K2Ru3Rh3P5 in I-4m2 by r2SCAN+rVV10 => crystallographic density D$_{x}$ 5.92 g/cm^3, signed distance to the hull of all other phases (positive above) 32 meV/atom, cohesive energy 5.14 eV per atom, DOS at the Fermi level 0.24 per eV per atom
Ac$_{2}$O$_{2}$Sb in Cmce by DFT-HSE06 => calculated smallest direct band-gap energy E$_{g}$,dir 1.34 eV
Nd$_{4}$Ni$_{2}$PbSb$_{3}$ in Pmm2, (001) face by RPBE => dissociative adsorption barrier of gas-phase H$_{2}$ (RPBE) 0.36 eV, RPBE transition-state energy for H$_{2}$ dissociation 0.36 eV, RPBE dissociative adsorption energy of H$_{2}$ (adjacent fragments) 0.04 eV
La2MgAl2S7 in P-421m by DFT-r2SCAN => crystallographic density D$_{x}$ 3.27 g/cm^3, cohesive energy 4.96 eV per atom
H$_{18}$Mg$_{8}$Os$_{3}$Sn in Pm-3m by DFT-HSE06 => calculated E$_{g}$ 2.95 eV
rhombohedral AlPd by DFT-r2SCAN => crystallographic density D$_{x}$ 7.73 g/cm^3, signed distance to the hull of all other phases (positive above) 6 meV/atom, cohesive energy 4.77 eV per atom, DOS at the Fermi level 0.21 per eV per atom; vs experiment: density 7.75 g/cm³ (rhombohedral, 298 K, X-ray density, X-ray diffraction)
trinickel tetrasulfide (Ni$_{3}$S$_{4}$) in P-3m1 by DFT-PBE => cell volume per atom 17.9 A^3/atom; vs experiment: Ni3S4 (Fd-3m): volume 16.05 Å³/atom (diffraction)
CsGe$_{2}$Ir$_{2}$ in I4/mmm by DFT-r2SCAN => crystallographic density D$_{x}$ 8.80 g/cm^3, signed distance to the hull of all other phases (positive above) -47 meV/atom, cohesive energy 4.85 eV per atom, DOS at the Fermi level 0.54 per eV per atom
AlSe in R3m by r2SCAN+rVV10 => net spin moment 0.00 μB/atom
US2O9 in P-1 by r2SCAN+rVV10 => net spin moment 0.00 μB/atom
Cd knocked out of GaAs at −2% strain by VASP (LDA) => displacement threshold T$_{d}$ 8.89 eV, threshold electron energy E$_{th}$ for atomic displacement 341 keV, Frenkel pair formation energy 3.41 eV, activation energy for return 0.443 eV
AlB2-type Al$_{2}$Th by DFT-r2SCAN => cell volume per atom 23.4 A^3/atom; vs experiment: volume 23.13 Å³/atom (diffraction)